Ni6AuAg3In2 (space group P3m1)
functional: r2SCAN meta-GGA
bulk modulus B_0: 125 GPa

TiMo3Se5Te3 (space group P1), neutral Se interstitial, 24-atom cell, from the pure elements
functional: r2SCAN meta-GGA
remark: doubtful: it includes the strain energy of another functional's geometry
formation enthalpy: 1.94 eV

V2CrMn (space group Fm-3m), (110) surface plane, 6.1 Å film
functional: DFT (PBEsol)
surface energy per unit area: 3.48 J/m^2

TiPo (space group P6_3/mmc), (10-10) surface plane, 6.4 Å film
functional: r2SCAN meta-GGA
surface energy per unit area: 0.00 J/m^2

ordered Ga0.5Al2.5N2P (space group Cm), neutral Al on the P site (AlP) (site 2 of 2), 24-atom cell
functional: DD-r²SCANH
remark: doubtful
cell spin magnetic moment: 0.500 Bohr magnetons
largest on-site spin moment: 0.096 Bohr magnetons

Cd4HgS4Se (space group P1), Al substituting for Cd (site 1 of 4), 1 in 12
functional: HSE06 hybrid DFT
calculated largest eigenvalue gap in the neighborhood of the Fermi level: 1.318 eV
calculated occupied-unoccupied gap: 0.000 eV

Co4NiCu2 (space group R3m)
functional: EAM (force field)
modulus of rigidity (Hill average): 64.84 GPa
E_Hill: 170.9 GPa
elastic stiffness coefficient c11: 273.4 GPa
elastic stiffness coefficient c12: 114.7 GPa
elastic stiffness coefficient c13: 87.18 GPa
elastic stiffness coefficient c33: 284.0 GPa

V6CoRh (space group Pm-3)
functional: HSE06 hybrid DFT
density of states within about 0.4 eV of the Fermi energy: 0.553 states/eV per atom
modulus of rigidity (Hill average): 125.7 GPa
E_Hill: 322.2 GPa
elastic stiffness coefficient c11: 472.2 GPa
elastic stiffness coefficient c12: 133.7 GPa
elastic stiffness coefficient c44: 102.8 GPa

Zr2AlSi2 (space group C2/c), (010) surface plane, 5.2 Å film
functional: r²SCAN+SOC
density of states within about 0.2 eV of the Fermi energy: 0.500 states/eV per atom

niobium tungsten rhenium selenide (NbW2ReSe8) (space group Imm2), neutral Re on the Se site (site 1 of 4), 24-atom cell
functional: rVV10
calculated occupied-unoccupied gap: 0.000 eV

BaZnAl3 (space group I4mm)
functional: mTASK
density of states within about 0.4 eV of the Fermi energy: 0.292 states/eV per atom

V2MoMn (space group Fm-3m)
functional: DFT (PBEsol)
density of states within about 0.2 eV of the Fermi energy: 0.598 states/eV per atom
average v_F: 4.991 10⁵ m/s
modulus of rigidity (Hill average): 109.4 GPa
E_Hill: 286.2 GPa
elastic stiffness coefficient c11: 461.6 GPa
elastic stiffness coefficient c12: 142.5 GPa

NiCd3 (space group Pm-3m), (111) surface plane, 9.5 Å film
functional: r2SCAN meta-GGA
work function: 4.31 eV

Fe2Zr3Si4, (010)-oriented slab, about 8 Å thick (on the ordered crystal's own axes)
functional: HSE06 hybrid DFT
net magnetic moment μ: 0.50 Bohr magnetons per atom

LaAuSTe (space group R-3m), sheet, 2 layers
functional: HSE12s
remark: doubtful
E_vac − E_CBM: 4.87 eV

CoFCl (space group P2_1/m), two-dimensional (2D) nanosheet, 1 layer
functional: r²SCAN+rVV10
average nearest-neighbor distance: 2.150 Å
geometric thickness (center to center of the outermost atoms): 2.890 Å
a-axis length: 3.350 Å
b-axis length: 5.583 Å

Rb3AuI2 (space group I4/mmm), (100) surface plane, 7.6 Å film
functional: WC
E_vac − E_CBM: 1.81 eV

Rb4ZnCdPbSn (space group Cm)
functional: HSE06 hybrid DFT
directional harmonic mean hole mass ⟨1/m_h*⟩⁻¹: 0.959 m_e

Nb2MoGe6 (space group C222), (001) surface plane, 20.1 Å film
functional: OFR2
density of states within about 0.2 eV of the Fermi energy: 0.524 states/eV per atom

Ca2Sb2O7 (space group Fd-3m), neutral O vacancy defect (VO) (next to 2 Sb), 44-atom cell
functional: r2SCAN meta-GGA
remark: doubtful
calculated largest eigenvalue gap in the neighborhood of the Fermi level: 0.906 eV
calculated occupied-unoccupied gap: 0.906 eV
experiment: undoped Ca2Sb2O7 (Imma): band gap 3.6 eV (powder)

TiCo2Al5 (space group P2/m)
functional: DFT (PBEsol)
density of states within about 0.4 eV of the Fermi energy: 0.648 states/eV per atom

Hf2Ta2V3C7 (space group R-3m)
functional: TM
density of states within about 0.4 eV of the Fermi energy: 0.420 states/eV per atom

VPd5 (space group Cmmm), (010) surface plane, 11.4 Å film
functional: HSE06 hybrid DFT
calculated band gap E_g: 0.00 eV

CsAgCl2 (space group P4/nmm)
functional: PET-OMAD-S (machine-learned potential)
average volume per atom: 29.9 Å³/atom
experiment: CsAgCl2 (Cmcm): volume 29.84 Å³/atom (diffraction)

NbZnGa (space group P4/nmm)
functional: DFT (PBEsol)
remark: without LO-TO splitting
top zone-centre optical mode: 257 cm⁻¹

Ti2Ni9Zn (space group P4/mmm), neutral Ni vacancy defect (VNi) (site 2 of 4), 48-atom cell, from the pure elements
functional: r2SCAN meta-GGA
formation enthalpy: 2.02 eV

BiSbSTe2 (space group Cm)
functional: rev-vdW-DF2
a-axis length: 19.78 Å
b-axis length: 4.240 Å
lattice parameter c: 7.347 Å
theoretical density: 6.717 g/cc
average nearest-neighbor distance: 2.913 Å
cell angle beta (conventional cell): 97.22 deg

Pt2CuIn4 (space group R-3m), (11-20) surface, 4.3 Å film
functional: HSE06 hybrid DFT
density of states within about 0.2 eV of the Fermi energy: 0.468 states/eV per atom

L12 TaRh3, Sn replacing Rh (SnRh), 1 in 24
functional: HSEsol
density of states within about 0.4 eV of the Fermi energy: 0.354 states/eV per atom

ordered MoS1.75Te0.25 (space group P3m1)
functional: HSE12
calculated largest eigenvalue gap in the neighborhood of the Fermi level: 0.514 eV
calculated occupied-unoccupied gap: 0.514 eV

VNbO4 (space group Pmma)
functional: r2SCAN meta-GGA
net magnetic moment μ: 0.33 Bohr magnetons per atom

Zr2Sn3S10 (space group P-3m1), neutral Sn vacancy defect (VSn) (site 1 of 2), 45-atom cell
functional: r²SCAN+D3(BJ)
average displacement of first-nearest-neighbor atoms away from the defect site: -0.229 Å
largest atomic shift in the host crystal: 1.907 Å